Computed values

With rSCAN, we obtain for HgPbAsBi (R3m) a density of states within about 0.2 eV of the Fermi level of 0.459 states/eV per atom and a mean Fermi velocity of 4.399 10⁵ m/s.
Measurements on TaTe2 (C2/m) find a volume of 26.32 Å³/atom (diffraction). With r2SCAN+D3(BJ), we obtain for 1T'-TaTe2 a volume of 27 Å³ per atom.
Calculations on Pb3Se2Te (P-3m1) with r²SCAN yield a lattice constant a of 4.453 Å, a lattice constant c of 10.90 Å, a density of 8.047 g/cm³ and a mean distance to the nearest neighbour of 3.125 Å.
Calculations on SrCaSn2O6 (P4/mmm) with SevenNet-0 (machine-learned potential) yield a shear modulus (Hill average) of 78.56 GPa, a Young's modulus (Hill average) of 199.2 GPa, an elastic constant C11 of 271.8 GPa, an elastic constant C12 of 80.39 GPa, an elastic constant C13 of 77.01 GPa and an elastic constant C33 of 273.2 GPa.
Calculations on ordered Hf0.5Ti0.5GeO4 (Pmm2) (uniaxial strain ∥ [010]: +1%) with PBE+D3(BJ) yield a volume of 11 Å³ per atom.
Calculations on InGaAl4As6 (C222) ((001)-plane biaxial strain: +1.2%) with r²SCAN yield a mean electron mass of 0.11 electron masses.
With SevenNet-l3i5 (machine-learned potential), we obtain for ordered Cs0.5Li0.5TaO3 (R3m) a volume of 14 Å³ per atom.
With GGA-PBE, we obtain for GaAlN2 (P3m1) (-0.8% biaxial strain in the (10-10) plane) a lattice constant c of 15.31 Å, a density of 4.667 g/cm³, a mean distance to the nearest neighbour of 1.917 Å, a shortest distance from Al to its first shell of neighbours of 1.900 Å, a longest distance from Al to its first shell of neighbours of 1.922 Å and a strain normal to the (10-10) plane of 0.484 %.
With MACE-MPA-0 (machine-learned potential), we obtain for GeBiGa3Te7 (P3m1) (remark: doubtful: it includes the strain energy of another functional's geometry) an energy of formation of -0.2 eV per atom.
Calculations on CsCl-type CsAu (Pm-3m) with HSE06@PBE yield a theoretical smallest direct gap of 1.794 eV.
With MACE-MPA-0 (machine-learned potential), we obtain for ordered PbHgSe1.5Te0.5 (Pm) a volume of 33 Å³ per atom.
With PBE+D3(BJ), we obtain for tetragonal SnO a lowest optical phonon at the zone centre (negative if imaginary) of 110.2 cm⁻¹.
With LDA, we obtain for HgPNI2 (Amm2) (at 4 GPa) a theoretical band gap of 0.5 eV.
Calculations on ordered W0.5Mo0.5Se2 (P-6m2) ((0001)-plane biaxial strain: +3.6%) with PBE+D3(BJ) yield a volume of 21 Å³ per atom.
Calculations on VMo4 (Fmmm) with GGA-PBE yield a lattice constant a of 3.136 Å, a lattice constant b of 4.452 Å, a lattice constant c of 21.96 Å, a density of 9.418 g/cm³ and a mean distance to the nearest neighbour of 2.672 Å.
When TiNiSi (Pnma) is measured, the volume is 13.19 Å³/atom (diffraction). Calculations on half-Heusler TiNiSi with GGA-PBE yield a volume of 14 Å³ per atom.